DFT results

Q: What does GGA-PBEsol give for MnFe3Co3Pt (Pmm2, No. 25)?
A: The total magnetic moment per atom is 1.94 μ_B/atom.

Task: estimate the HSE result for ordered Hf0.5Ti0.5Au (C2/m, No. 12) (+3.6% uniaxial strain along [100], other dimensions held).
Answer: total magnetic moment per atom 0.41 μ_B/atom

Q: What does optB88-vdW give for V2Pt2Se5Te3 (P3m1) (on the lattice of Ta2Pt2Se5Te3)?
A: The total magnetic moment per atom is 0.20 μ_B/atom.

Task: estimate the HSEsol result for CaCoNiGe2 (I-4m2, No. 119) (-3% biaxial strain in the (001) plane).
Answer: total magnetic moment per atom 0.22 μ_B/atom

Task: estimate the LDA result for Ba3SrFe2Se9 (P3m1) (at 1.5 GPa) (remark: not the ground state).
Answer: total magnetic moment per atom 0.01 μ_B/atom

Task: estimate the mBEEF result for BaEuCu2Se2F2 (P4mm).
Answer: total magnetic moment per atom 0.87 μ_B/atom

Q: What does LDA give for IrCoAl2 (P4/mmm) (+3% biaxial strain in the (001) plane, other dimensions held)?
A: The total magnetic moment per atom is 0.00 μ_B/atom.

Task: estimate the r²SCAN result for HfVO4 (I41md) (+1.5% uniaxial strain along [100], other dimensions held).
Answer: total magnetic moment per atom 0.17 μ_B/atom

Task: estimate the optB88-vdW result for U3RuRh2Sn3 (P-6, No. 174) (+1.5% biaxial strain in the (0001) plane).
Answer: total magnetic moment per atom 0.62 μ_B/atom

Q: What does r²SCAN give for TaV3O8 (R-3, No. 148) (on the lattice of TaIr3O8)?
A: The total magnetic moment per atom is 0.33 μ_B/atom.

Task: estimate the GGA-PBEsol result for FeCo4Cu3 (Pmmm) (+1% biaxial strain in the (100) plane).
Answer: total magnetic moment per atom 1.14 μ_B/atom

Task: estimate the r²SCAN result for ZrAl3-type MnPd3 (-2% biaxial strain in the (100) plane).
Answer: total magnetic moment per atom 1.25 μ_B/atom

Q: What does LDA give for Ti4CrMoCo2 (P4/mmm, No. 123)?
A: The total magnetic moment per atom is 0.00 μ_B/atom.

Task: estimate the HSE result for Ti2ZrMoS8 (P2/m, No. 10) (-1.5% uniaxial strain along [100]).
Answer: total magnetic moment per atom 0.17 μ_B/atom

Task: estimate the HSE result for Co2NiSiO4 (Fmm2).
Answer: total magnetic moment per atom 0.75 μ_B/atom

Task: estimate the GGA-PBEsol result for PbRhF6 (R-3m, No. 166) (on the lattice of BaRhF6).
Answer: total magnetic moment per atom 0.12 μ_B/atom

Q: What does LDA give for MnCo2Sn (Fm-3m)?
A: The total magnetic moment per atom is 1.25 μ_B/atom.
Experiment gives MnCo2Sn (Fm-3m) a saturation moment per atom of 1.27 μB (saturation magnetisation).

Task: estimate the r²SCAN+rVV10 result for HgCr2O4 (I41/amd).
Answer: total magnetic moment per atom 0.00 μ_B/atom

Q: What does GGA-PBEsol give for Co4CuIn (F-43m, No. 216)?
A: The total magnetic moment per atom is 1.04 μ_B/atom.

Task: estimate the AM05 result for Mn2Pd3Ni (C2/m, No. 12).
Answer: total magnetic moment per atom 1.52 μ_B/atom

Task: estimate the HSE result for UCuSn (P63/mmc, No. 194) (+3% biaxial strain in the (0001) plane, other dimensions held).
Answer: total magnetic moment per atom 0.95 μ_B/atom

Task: estimate the GGA-PBEsol result for CoV (Pm-3m).
Answer: total magnetic moment per atom 0.91 μ_B/atom

Q: What does LDA+U give for GaCoF6 (R-3) (+1.5% uniaxial strain along [0001])?
A: The total magnetic moment per atom is 0.50 μ_B/atom.

Q: What does r²SCAN give for PbFe2Cl6 (P-31m)?
A: The total magnetic moment per atom is 0.89 μ_B/atom.

Q: What does GGA-PBEsol give for Mn2BiSb3 (Fmm2, No. 42) (on the lattice of Ti2BiSb3)?
A: The total magnetic moment per atom is 1.00 μ_B/atom.

Q: What does r²SCAN give for Er2CuO4 (I4/mmm, No. 139)?
A: The total magnetic moment per atom is 0.84 μ_B/atom.

Task: estimate the r²SCAN+SOC result for ordered PuAs0.75P0.25 (Pm-3m, No. 221).
Answer: total magnetic moment per atom 2.40 μ_B/atom

Task: estimate the r²SCAN+SOC result for MnFe3 (P63/mmc).
Answer: total magnetic moment per atom 2.74 μ_B/atom

Q: What does PBEsol+SOC give for NiAg (Pmma, No. 51) (spins alternating (100) planes)?
A: The total magnetic moment per atom is 0.00 μ_B/atom.

Task: estimate the AK13 result for CrGaB2O6 (R-3, No. 148) (+2.25% uniaxial strain along [0001]).
Answer: total magnetic moment per atom 0.30 μ_B/atom

Task: estimate the mBEEF result for TiFe4Zn (F-43m, No. 216) (-0.8% biaxial strain in the (110) plane) (remark: doubtful).
Answer: total magnetic moment per atom 1.05 μ_B/atom

Q: What does GGA-PBEsol give for L10 CoNi (P4/mmm, No. 123) (started as P4/mmm)?
A: The total magnetic moment per atom is 1.15 μ_B/atom.
Experimentally, Co0.5Ni0.5 (alloy, fcc, Fm-3m) has a saturation moment per atom of 1.173 μB (298 K).